When tetragonal ordered In0.75Ga0.25Sb (I-42m, tetragonal) is calculated with SCAN, the calculated band gap is 0.0 eV.

We ran HSE06 on rhombohedral ZnCdMgTe3 (R3m, rhombohedral) and found that its volume is 33 Å³ per atom.

When tetragonal ordered ZnSe0.5Te0.5 (I-42d, tetragonal) is calculated with GGA-PBEsol, the elastic constant C13 is 46.02 GPa, the elastic constant C33 is 79.15 GPa, the elastic constant C44 is 35.91 GPa, the Poisson's ratio (Hill average) is 0.300, the longitudinal speed of sound in a polycrystal is 4.055 km/s and the transverse speed of sound in a polycrystal is 2.167 km/s.

We ran PBEsol+D3(BJ) on rhombohedral AlZnCuBa (R3m, rhombohedral) and found that its volume is 22 Å³ per atom.

We ran r²SCAN+D3(BJ)-ATM on KYS2 (R-3m) (-1% biaxial strain in the (11-20) plane) and found that its energy relative to the unstrained cell is 1.678 meV/atom and its mean in-plane stress, positive in tension is -1.072 GPa.

We ran GGA-PBEsol on trigonal Mo3TiC2N2 (P-3m1, trigonal) and found that its density is 8.053 g/cm³, its mean distance to the nearest neighbour is 2.156 Å, its lattice constant a is 2.875 Å, its lattice constant c is 11.17 Å and its mean distance from the Ti site to its 6 nearest neighbours is 2.191 Å.

When ZrNiAl-type SnPdLa (uniaxial strain ε = +3% along [11-20]) is calculated with LDA, the density of states within about 0.2 eV of the Fermi level is 0.303 states/eV per atom.

When tetragonal PdCaGeSi2 (I4mm, tetragonal) is calculated with r²SCAN, the formation energy is -0.5 eV per atom.

When cubic SnAgCa2 (Fm-3m, cubic) is calculated with PET-OMAD-S (machine-learned potential), the lowest optical phonon at the zone centre (negative if imaginary) is 52.10 cm⁻¹.

When Ag2GeSe2Te (Cmc21) is calculated with GGA-PBEsol, the bulk modulus is 52 GPa.

When monoclinic ordered Al2As0.5Sb0.5Bi (P2/m, monoclinic) (at p = 2 GPa) is calculated with r²SCAN, the density of states within about 0.2 eV of the Fermi level is 0.411 states/eV per atom.

When tetragonal TaCs2OF5 (I4mm, tetragonal) is calculated with GGA-PBEsol, the calculated smallest direct gap is 5.193 eV.

When orthorhombic Pt3Mo (Pmmm, orthorhombic) is calculated with SG4, the density of states within about 0.2 eV of the Fermi level is 0.713 states/eV per atom and the mean Fermi velocity is 5.348 10⁵ m/s.

When monoclinic AsPTe3 (Cm, monoclinic) is calculated with rVV10, the lowest optical phonon at the zone centre (negative if imaginary) is 37.46 cm⁻¹.

When hexagonal lanthanum scandate (LaScO3) (P-6m2, hexagonal) is calculated with HSE06, the calculated band gap is 2.9 eV. Experiment gives LaScO3 (Pnma) a band gap of 6.0 eV (onset of optical conductivity).

We ran HSE06 on tetragonal GaNiLa (P4/nmm, tetragonal) and found that its density of states within about 0.2 eV of the Fermi level is 0.459 states/eV per atom.

We ran PET-MAD-S 1.6 (machine-learned potential) on tetragonal CuZnBa2 (P4/mmm, tetragonal) and found that its bulk modulus is 25 GPa.

When L10 FeNi (P4/mmm, tetragonal) is calculated with vdW-DF2 (remark: doubtful), the mean Fermi velocity is 4.194 10⁵ m/s.

When MnP-type PtGe (Pnma) (-1.5% biaxial strain in the (100) plane) is calculated with GGA-PBEsol (remark: without LO-TO splitting), the highest zone-center phonon is 255 cm⁻¹.

We ran r²SCAN+rVV10 on Ba2CoGa (R3m) (+0.5% uniaxial strain along [11-20]) (remark: doubtful) and found that its mean Fermi velocity is 1.953 10⁵ m/s.

We ran LDA on rhombohedral In4CdAs4S (R3m, rhombohedral) (remark: doubtful: it includes the strain energy of another functional's geometry) and found that its formation energy is -0.3 eV per atom.

When tetragonal InZnZrHf (I4/mmm, tetragonal) (at p = 15 GPa) is calculated with SevenNet-0 (machine-learned potential), the volume is 18 Å³ per atom.

We ran vdW-DF-cx on hexagonal CuAu3 (P63/mmc, hexagonal) and found that its volume is 16 Å³ per atom. In experiments on CuAu3 (Pm-3m), the volume is 15.58 Å³/atom (diffraction).

We ran GGA-PBEsol on cubic AlNiCoNb (F-43m, cubic) (at p = 1.5 GPa) and found that its lowest optical phonon at the zone centre (negative if imaginary) is 110.9 cm⁻¹.

When trigonal AlAgCo2 (P3m1, trigonal) is calculated with r²SCAN, the lattice constant a is 2.711 Å, the lattice constant c is 8.434 Å, the density is 7.819 g/cm³, the mean distance to the nearest neighbour is 2.517 Å, the shortest distance from Ag to its first shell of neighbours is 2.711 Å and the longest distance from Ag to its first shell of neighbours is 2.801 Å.

We ran MACE-MPA-0 (machine-learned potential) on orthorhombic V2B3 (Cmcm, orthorhombic) ((001) plane strained biaxially by +2%, remaining dimensions unchanged) and found that its energy relative to the unstrained cell is 16.91 meV/atom and its mean in-plane stress, positive in tension is 15.21 GPa.

When orthorhombic ordered Al0.5Ga0.5Sb0.25As0.75 (Pmm2, orthorhombic) is calculated with DD-RSH-CAM, the calculated smallest direct gap is 1.415 eV.

When trigonal Ga2Au2YSr (P-3m1, trigonal) is calculated with HSE06, the formation energy is -0.8 eV per atom.

When trigonal Al2Fe7 (P-3m1, trigonal) (ε_biax = +3.6% in the (0001) plane) is calculated with r²SCAN, the density of states within about 0.2 eV of the Fermi level is 0.491 states/eV per atom, the spin polarisation near the Fermi level is -37.72 %, the largest spin moment on one atom is 2.760 μB, the energy relative to the unstrained cell is 33.97 meV/atom and the mean in-plane stress, positive in tension is 11.77 GPa.

When trigonal Zn5BeSe6 (P3m1, trigonal) is calculated with DD-RSH-CAM, the calculated smallest direct gap is 3.284 eV.

We ran r²SCAN on orthorhombic Al3Sr2 (Fdd2, orthorhombic) (in the unit cell of Ca2Al3) and found that its phonon-limited resistivity at 300 K is 110 μΩ cm.

When Ca2PdO4 (Cmmm) is calculated with GGA-PBEsol, the volume is 14 Å³ per atom.